Calculated properties

DFT-r2SCAN predicts that rhombohedral Co1 Ni4 Si10 (space group R3̄m, #166) (-1.5% uniaxial deformation along [0001]) has a cell length a of 3.799 Å, a c lattice constant of 45.70 Å, a density of 5.011 g/cm³, a mean distance to the closest neighbouring atom of 2.286 Å, a shortest Ni–neighbor distance in the first coordination shell of 2.281 Å and a longest Ni–X distance (X = first-shell neighbor) of 2.347 Å.
DFT-PBE predicts that monoclinic Al1 As6 Ga2 In3 (space group Cm, #8) has a cell length a of 15.63 Å, a cell length b of 4.202 Å, a c lattice constant of 10.06 Å, a density of 5.014 g/cm³, a mean distance to the closest neighbouring atom of 2.534 Å and a conventional-cell β of 105.8 deg.
In experiments on Ag (P63/mmc), a = 2.886, c = 10 Å (diffraction). In experiments on Ag (phase not stated), the density is 10.5 g/cm³ (293 K, cubic). DFT-PBEsol predicts that 4H-Ag has a cell length a of 2.867 Å, a c lattice constant of 9.354 Å, a density of 10.76 g/cm³ and a mean distance to the closest neighbouring atom of 2.865 Å.
DFT-PBE predicts that VPtIn (space group Amm2) has a cell length a of 2.939 Å, a cell length b of 13.50 Å and a c lattice constant of 7.784 Å.